We ran HSE06 hybrid DFT on TlScAs2O8 (space group I-4m2) and found that its computed band gap is 3.7 eV. When CsLiTiAs2 (space group I-4m2) is calculated with HSE06 hybrid DFT, the computed band gap is 1.2 eV. We ran HSE06 hybrid DFT on Ge26Te3Se (space group Pm) and found that its computed band gap is 0.1 eV. When pyrochlore Pt2Nd2O7 is calculated with HSE06 hybrid DFT (remark: 4f levels left out), the computed band gap is 2.7 eV. We ran GW (G0W0 from r2SCAN) on BaH2S4 (space group P21) (start: r²SCAN) and found that its computed band gap is 3.1 eV. As measured, CuAlTe2 (I-42d) has a band gap of 2.06 eV. We ran HSE06 with spin-orbit coupling on copper aluminium ditelluride (space group I-42d) and found that its computed band gap is 2.0 eV. When Ti12Zr3PdPb16O48 (space group Pm) is calculated with HSEsol, the computed band gap is 2.9 eV. Measurements on LaLuO3 (Pnma) find an optical gap of 5.6 eV (at an unstated temperature, on a single crystal). We ran HSE06 hybrid DFT on orthorhombic lanthanum lutetium oxide and found that its computed band gap is 6.4 eV. When rock-salt calcium polonide is calculated with DD-RSH-CAM with spin-orbit coupling, the computed band gap is 1.6 eV. When Zn3Au2Cu9Pd2Sb2 (space group I4/mmm) is calculated with r2SCAN meta-GGA, the computed band gap is 0.0 eV. When Sb2AsS2 (space group C2/m) is calculated with HSE06+D3, the computed band gap is 0.4 eV. We ran evGW0 on Ti3AlZn3LaO12 (space group R-3) and found that its computed band gap is 4.7 eV. When Er2Zr3Sn4 (space group P21/c) is calculated with r2SCAN meta-GGA (remark: 4f levels left out), the computed band gap is 0.0 eV. When Cd3TeSe2 (space group I-4m2) is calculated with HSE06 hybrid DFT, the computed band gap is 1.4 eV. When Sn2CaN2 (space group R-3m) is calculated with r2SCAN+rVV10, the computed band gap is 1.5 eV. When NaSiO4H3 (space group P63) is calculated with r2SCAN+rVV10, the computed band gap is 5.7 eV. When TiHfCa2O6 (space group R3) is calculated with r2SCAN+U, the computed band gap is 4.4 eV. When AlZn2NaO4 (space group Pmn21) is calculated with HSE06 hybrid DFT, the computed band gap is 4.1 eV. When Sn14Ti4RhBiO40 (space group P-1) is calculated with r2SCANh, the computed band gap is 1.6 eV. When VTi2FeO6 (space group P1) is calculated with r2SCAN+U, the computed band gap is 1.1 eV. We ran DD-r2SCANH on Ca3Li4Si2N6 (space group C2/c) and found that its computed band gap is 4.8 eV. We ran r2SCAN meta-GGA on Os4Mn3Si (space group Im-3m) and found that its computed band gap is 0.0 eV. Experiment gives Ge2SeS (alloy, Pnma) a band gap of 1.38 eV (polarised absorption and photoreflectance). We ran HSE06 hybrid DFT on Ge2SeS (space group Pmc21) and found that its computed band gap is 1.6 eV. We ran r2SCAN meta-GGA on Ga8SbAs7 (space group F-43m) and found that its computed band gap is 0.5 eV.